With PBEsol, we obtain for rhombohedral MgMoCl6 (R-3, #148) a lowest Γ-point phonon frequency excluding acoustic modes (imaginary reported as negative) of 98.95 cm-1.
With HSE06, we obtain for tetragonal ordered In0.5Sc0.5BN2 (I-42m, #121) (lattice fixed to that of InGaB2N4) a calculated band-gap energy of 3.25 eV.
Calculations on monoclinic Al6C3Te2S (C2, #5) with r2SCAN yield an electronic DOS in a window of about ±0.4 eV centered on the Fermi energy of 0.159 states/eV per atom, a frequency of the highest optical mode at Γ in the computed cell of 662.9 cm-1 and a ΔE_mix vs. P-4m2 Al2CS and P-4m2 Al2CTe of 32.23 meV/atom.
With HSE12, we obtain for tetragonal PdNiCuSi (I-4m2, #119) (lattice fixed to that of PdNiCuGa) a magnetic moment per atom of 0.20 μB/atom.
Calculations on tetragonal ordered Rb0.25K0.75NaS (I4mm, #107) with r2SCAN yield a density ρ of 2.224 g/cm3, an average distance from each atom to its closest neighbor of 2.933 Å, a cell parameter a of 6.516 Å, a c of 14.87 Å, a mean interatomic distance between potassium and its 9 nearest neighbouring atoms of 3.426 Å and a mean interatomic distance between rubidium and its 9 nearest neighbouring atoms of 3.443 Å.
With HSE06+D3(BJ), we obtain for monoclinic V3S2Se3Te (Cm, #8) a heat of formation of -0.87 eV atom⁻¹.
With HSE06, we obtain for rhombohedral CdZr2N (R-3m, #166) an electronic DOS in a window of about ±0.2 eV centered on the Fermi energy of 0.353 states/eV per atom and an average Fermi velocity of 5.272 10⁵ m/s.
With PBEsol0, we obtain for orthorhombic HfTi2SiO8 (Cmm2, #35) (at 4.5 gigapascals) a calculated band-gap energy of 4.13 eV.
Calculations on tetragonal Ni2AuCd (P4/mmm, #123) (uniaxial strain ε = -1% along [100]) with r2SCAN+SOC yield an electronic DOS in a window of about ±0.2 eV centered on the Fermi energy of 0.990 states/eV per atom, an average Fermi velocity of 2.761 10⁵ m/s, a strain energy Es of 0.464 meV/atom and a uniaxial stress (tension positive) of -0.759 GPa.
With PBEsol, we obtain for Mn2InGe (P4/mmm) a heat of formation of 0.11 eV atom⁻¹.
Calculations on trigonal Ti3S4Se2 (P3m1, #156) with rVV10 (remark: without LO-TO splitting) yield a top zone-centre optical mode of 359 cm-1.
With HSE06, we obtain for tetragonal Sr2NbO4 (I4/mmm, #139) (remark: without LO-TO splitting) a top zone-centre optical mode of 611 cm-1.
Calculations on CaSb2O6 (C2/m) with PBEsol yield a static εr of 10.8.
With rSCAN, we obtain for CaPb3F8 (Pm-3m) an electron effective mass of 1.89 m_e.
Calculations on rhombohedral Au5In (R32, #155) with r2SCAN yield a phonon-limited basal-plane resistivity at 300 K of 9.804 uOhm cm, a ρc (phonon-limited, 300 K) of 9.760 uOhm cm, an electron-phonon interaction constant lambda of 0.480 and an electronic mean free path ℓ at 300 K of 11.35 nm.
With HSEsol, we obtain for L12 CrPd3 (remark: not the ground state; without LO-TO splitting) a top zone-centre optical mode of 214 cm-1.
With HSE06, we obtain for monoclinic ordered Mg0.25Cd0.25Hg0.5S (Cm, #8) a V/N of 25.0 Å³ per atom.
Calculations on cubic ScAlF6 (Fm-3m, #225) (lattice fixed to that of YAlF6) with r2SCAN (remark: without LO-TO splitting) yield a top zone-centre optical mode of 559 cm-1.
Calculations on MnAl2 (P4/mmm) with HSE06 (remark: doubtful) yield a heat of formation of 0.04 eV atom⁻¹.
Calculations on orthorhombic Na2GeBr4 (Cmmm, #65) with LDA yield a calculated band-gap energy of 2.59 eV.
With PBEsol, we obtain for hexagonal Cu3In (P63/mmc, #194) a phonon-limited basal-plane resistivity at 300 K of 5.860 uOhm cm, a ρc (phonon-limited, 300 K) of 4.479 uOhm cm, an electron-phonon interaction constant lambda of 0.300 and an electronic mean free path ℓ at 300 K of 15.72 nm.
Calculations on Mg2Al2S2Se3 (P-3m1) with r2SCAN+D3(BJ) (remark: without LO-TO splitting) yield a top zone-centre optical mode of 582 cm-1.
Calculations on orthorhombic Hf2GeTiO8 (Cmm2, #35) with r2SCAN yield a heat of formation of -3.11 eV atom⁻¹.
Calculations on triclinic ordered CsGaBr0.5Cl2.5 (P1, #1) ((001) in-plane biaxial strain of +2%, no out-of-plane cell relaxation) with PBEsol (remark: without LO-TO splitting) yield a top zone-centre optical mode of 354 cm-1.
Calculations on hexagonal ordered RbCd0.5Hg0.5Sb (P-6m2, #187) with r2SCAN yield a lowest Γ-point phonon frequency excluding acoustic modes (imaginary reported as negative) of 28.40 cm-1.
Calculations on cubic MgAuSb (F-43m, #216) with PBEsol yield a V/N of 22.4 Å³ per atom.
Calculations on monoclinic Mg4ZnCdS6 (C2/m, #12) with HSE06 yield a heat of formation of -1.26 eV atom⁻¹.
Calculations on cubic ordered Hf0.5Ti0.5Ru (Fm-3m, #225) ((001) in-plane biaxial strain of +2.4%, no out-of-plane cell relaxation) with r2SCAN yield an electronic DOS in a window of about ±0.2 eV centered on the Fermi energy of 0.193 states/eV per atom, a strain energy Es of 28.53 meV/atom and a half-trace of the in-plane stress tensor (compression negative) of 11.53 GPa.
With PET-MAD-S 1.6 (machine-learned potential), we obtain for β-beryllium oxide (uniaxial strain ε = -2% along [110]) a V/N of 7.0 Å³ per atom. Experiment gives unstrained BeO (P42/mnm) a volume of 6.97 Å³/atom (diffraction).
Calculations on PtCu3 (Pm-3m) (at 3 GPa) with HSE06 yield an electronic DOS in a window of about ±0.2 eV centered on the Fermi energy of 0.286 states/eV per atom.
Calculations on B2 VRu (Pm-3m, #221) (biaxial ε∥ = -3%, (111) plane) with HISS yield a calculated band-gap energy of 0.00 eV. Measurements on unstrained VRu (CsCl type, Pm-3m) find a band gap of 0 eV (a metal, no gap).
With SCAN+rVV10, we obtain for cubic Na4BrF3 (Pm-3m, #221) (remark: doubtful: the cell and its end members may not have kept one structure) a ΔE_mix vs. Fm-3m NaF and Fm-3m NaBr of 242.9 meV/atom.